Crystal & Symmetry & System & Method & Remark & Volume [Å³/atom] & measured \\
\hline
TaMoN & P4/nmm & - & LAK & - & 12.7 & volume 12.34 Å³/atom (diffraction) \\
Ba$_2$PbMoO$_6$ & C2/m & - & r2SCAN & - & 16.1 & - \\
WFe$_2$Ni$_5$ & I4/mmm & - & r2SCAN & - & 11.4 & - \\
SrCaTeO$_5$ & P1 & - & PET-OMat-S (machine-learned potential) & - & 16.3 & - \\
Sn$_3$SiS$_4$Se$_4$ & P2/m & biaxially strained by +0.75% in the (100) plane & PET-OMAD-S+D3(BJ) (machine-learned potential) & doubtful: it relaxed to a cell whose proportions differ from the given one's by over 8% & 21.6 & - \\
WC & P6$_3$/mmc & - & MACE-MPA-0 (machine-learned potential) & - & 10.4 & WC (P-6m2): volume 10.38 Å³/atom (diffraction) \\
MgGeO$_3$ & P2$_1$/m & at 4 GPa & rev-vdW-DF2 & - & 11.5 & MgGeO3 (C2/c) at ambient pressure: volume 10.88 Å³/atom (293 K, diffraction) \\
Pb4N2BrI & R-3m & - & MACE-MPA-0 (machine-learned potential) & - & 26.0 & - \\
RuCu$_4$Al$_5$ & C2/m & - & PBEsol & - & 13.9 & - \\
Fe$_4$CoSi$_2$ & R$\bar{3}$m & - & PBEsol & - & 10.6 & - \\
hexagonal close-packed Ta & - & - & MACE-MPA-0 (machine-learned potential) & - & 18.6 & Ta (P-421m): volume 18.34 Å³/atom (diffraction) \\
Sn$_2$Cu$_5$S$_7$ & C2 & - & PBEsol & - & 19.2 & volume 19.59 Å³/atom (293 K, diffraction) \\
Hf$_3$Fe$_4$Ga & R$\bar{3}$m & - & PBEsol & - & 13.9 & - \\
Nb$_{11}$V & Cmmm & - & GFN1-xTB (tight binding) & - & 18.1 & - \\
Y$_3$Ni$_2$Au$_3$ & P$\bar{6}$2m & - & PBEsol & - & 19.3 & - \\
SnZrO$_3$ & P4mm & uniaxial strain ∥ [110]: -0.5% & r2SCAN & - & 14.5 & - \\
Mg$_5$HgS$_4$Se$_2$ & P3m1 & biaxially strained by -1.5% in the (11$\bar{2}$0) plane & MACE-MPA-0 (machine-learned potential) & - & 24.8 & - \\
Rh$_3$Cu$_7$ & Cm & - & SevenNet-l3i5 (machine-learned potential) & - & 12.8 & - \\
Y$_2$AsSb & P3m1 & at 6 GPa & r2SCAN & - & 25.7 & - \\
CuTe & P4$_2$/mnm & - & PET-OMat-S (machine-learned potential) & - & 25.8 & CuTe (Pmmn): volume 22.45 Å³/atom (diffraction) \\
CClP & I4mm & at 1.5 GPa & rVV10 & - & 25.8 & - \\
Zr$_6$Ge$_2$N & P$\bar{3}$1m & - & PBEsol & - & 19.9 & - \\
CuZnScSe$_3$ & Cm & - & r2SCAN & - & 23.8 & - \\
C$_{28}$H$_{22}$O$_2$S$_4$ & P2$_1$/c & at 0.5 GPa & HSE06+D3(BJ) & doubtful: the cell isn't fully relaxed & 10.2 & C28H22O2S4 (P21/c) at ambient pressure: volume 10.96 Å³/atom (173 K, diffraction) \\
CsKMgPb & Ama2 & - & PBEsol & - & 43.2 & - \\
ZrMnPd6 & P4/mmm & - & PBEsol & - & 15.0 & - \\
Nb3CrAl2Si2 & P3m1 & - & PET-OMat-S (machine-learned potential) & - & 17.0 & - \\
Hf$_2$RuPdP$_2$ & I$\bar{4}$2d & - & PET-MAD-S 1.6 (machine-learned potential) & - & 17.8 & - \\
Mn$_4$PdFe & Amm2 & - & MACE-MPA-0 (machine-learned potential) & - & 12.2 & - \\
V$_2$RhPt & P4/mmm & - & HISS & - & 13.4 & - \\
Hf4Mn2Fe3Co3 & R-3m & - & MACE-MPA-0 (machine-learned potential) & - & 14.2 & - \\
C$_7$H$_5$Br$_2$NO$_2$ & P$\bar{1}$ & at 4.5 GPa & HSE06+D3 & - & 10.2 & C7H5Br2NO2 (P-1) at ambient pressure: volume 12.35 Å³/atom (293 K, diffraction) \\